First-principles data

Within PBE, a 2D sheet of YCl (in-plane ε_xx = ε_yy = +1.2%) is found to have a density of electronic states g(E) within roughly 0.2 eV on either side of the Fermi level of 1.715 states/eV per atom.
Within PBE+U, YBiMn2O6 (space group R3) is found to have an E_form of -2.3 eV per atom.
B2 NiMn (space group Pm-3m) (at 10 GPa) was studied in MEAM (force field), where its volume equals 11 Å^3/atom. When NiMn (Pm-3m) at ambient pressure is measured, the volume is 13.23 Å³/atom (diffraction).
KBiGe2O6 (space group I-42m) was studied in r2SCAN+rVV10, where its electron effective mass equals 0.41 m0.
Lu3ZrS4 (space group Pm-3m) was studied in PET-OMAD-S (machine-learned potential), where its volume equals 18 Å^3/atom.
Within revTPSS, ordered W0.5Mo0.5 (space group Cmmm) (-4.5% (001) biaxial strain, out-of-plane dimension fixed) is found to have a density of electronic states g(E) within roughly 0.2 eV on either side of the Fermi level of 0.513 states/eV per atom, an average v_F of 8.527 10⁵ m/s, an E(ε) − E(0) of 161.6 meV atom⁻¹ and an average of the two in-plane principal stresses (tension taken as positive) of -40.90 GPa.
Within PBEsol, SnIn (space group Imma) is found to have a volume of 26 Å^3/atom.
FeB-type TiSi (space group Pnma) (+2% (100) biaxial strain) was studied in PBE, where its density of electronic states g(E) within roughly 0.2 eV on either side of the Fermi level equals 0.312 states/eV per atom.
Within PBE, ZnTiCS (space group R3m) is found to have a bulk modulus of 62 GPa.
Within PBE, CuAgB2H8 (space group P3m1) is found to have a calculated lowest direct bandgap of 2.612 eV.
Al2SbBi (space group P4mm) was studied in PBE+D3(BJ), where its density of electronic states g(E) within roughly 0.2 eV on either side of the Fermi level equals 0.193 states/eV per atom.
HfSi3C4 (space group R3m) was studied in PBEsol, where its E_form equals -0.1 eV per atom.
AuAg2Cu2In7 (space group P2) (-2% (001) biaxial strain) was studied in r2SCAN+D3(BJ), where its density of electronic states g(E) within roughly 0.4 eV on either side of the Fermi level equals 0.333 states/eV per atom.
Within r2SCAN, Pb2SnTiO6 (space group Pmm2) is found to have a direction-averaged hole mass m_h (harmonic mean) of 0.642 m0.
Within PBE, ordered Hf0.25Zr0.75O2 (space group P1) (-1.5% (001) biaxial strain) is found to have a volume of 12 Å^3/atom.
Within PBEsol, SrCu2N2 (space group P2/m) is found to have a unit-cell parameter a of 4.056 Å, a unit-cell parameter b of 3.308 Å, a unit-cell parameter c of 5.391 Å, a mass per unit volume of 5.895 g/cm^3, a mean nearest-neighbour distance of 2.030 Å and a lattice parameter β (conventional cell) of 109.0 degrees.
HCrO2 (space group Pm) ([001] axis strained by +2.4%, remaining dimensions unchanged) was studied in RPBE, where its calculated electronic band gap equals 1.9 eV. As measured, HCrO2 (phase not stated) has an optical gap of 3.0 eV (n-type inner layer of passive film on Cr, pH 8.5 buffer, photocurrent spectroscopy).
ordered W0.25Mo0.75S2 (space group Imm2) (+1.6% (010) biaxial strain) was studied in vdW-DF-cx, where its calculated electronic band gap equals 0.7 eV.
CoNiAl3 (space group R3m) was studied in EAM (force field) (remark: without LO-TO splitting), where its top zone-centre optical mode equals 356 1/cm.
Within LDA, ZnO is found to have a unit-cell parameter a of 3.187 Å, a unit-cell parameter c of 5.153 Å, a mass per unit volume of 5.963 g/cm^3, a mean nearest-neighbour distance of 1.944 Å, a smallest first-neighbour distance of oxygen of 1.944 Å and a longest O bond length in the first coordination shell of 1.950 Å. When it is measured, a = 3.25, c = 5.21 Å and the density is 5.6 g/cm³ (zincite, synthetic).
GeSi2O6 (space group C222) (-1.5% uniaxial strain along [001]) was studied in PET-OMAD-S (machine-learned potential), where its E(ε) − E(0) equals 0.767 meV atom⁻¹ and its tension-positive uniaxial stress equals -1.093 GPa.
Within PET-OMat-S+D3(BJ) (machine-learned potential), Sb6SeTe8 (space group Cm) is found to have a frequency of the lowest Γ-point optical mode (negative values denote imaginary frequencies) of 39.77 1/cm.
Within TPSS, ScTlS2 (space group P63/mmc) (-1.2% (10-10) biaxial strain) (remark: doubtful) is found to have an electron effective mass of 1.19 m0.
Within rSCAN, perovskite KZnF3 is found to have an electron effective mass of 0.46 m0.
Within PBE, ordered In0.5Ga0.5As (space group P3m1) (using the InGaP2 cell parameters) is found to have a mean nearest-neighbour distance of 2.442 Å and a mean distance between the arsenic site and the 4 closest atoms of 2.487 Å.
PbZn3S4 (space group P3m1) (using the CdZn3S4 cell parameters) was studied in MACE-MPA-0 (machine-learned potential) (remark: without LO-TO splitting), where its top zone-centre optical mode equals 358 1/cm.
Within r2SCAN, Co2NiIn (space group I4/mmm) (+1.2% (001) biaxial strain) is found to have a calculated electronic band gap of 0.0 eV.
TaNbO5 (space group I4mm) was studied in rSCAN, where its calculated electronic band gap equals 1.7 eV.
ordered Mg0.6Zn0.4O (space group R-3m) was studied in r2SCAN+rVV10, where its electron effective mass equals 0.36 m0.
A 2D sheet of Bi3SbTe6 (in-plane ε_xx = ε_yy = +1.5%) was studied in PBEsol (remark: doubtful), where its direction-averaged hole mass m_h (harmonic mean) equals 0.470 m0.
Within PBEsol, BaSnO2S (space group P4/mmm) (at 3 GPa) is found to have a unit-cell parameter a of 4.204 Å, a unit-cell parameter c of 4.904 Å, a mass per unit volume of 6.133 g/cm^3, a mean nearest-neighbour distance of 2.346 Å, a smallest first-neighbour distance of tin of 2.102 Å and a longest Sn bond length in the first coordination shell of 2.102 Å.
Within PBEsol, ordered SnS0.5Se0.5 (space group R-3m) is found to have a unit-cell parameter a of 4.131 Å, a unit-cell parameter c of 20.19 Å, a mass per unit volume of 5.817 g/cm^3 and a mean nearest-neighbour distance of 2.899 Å.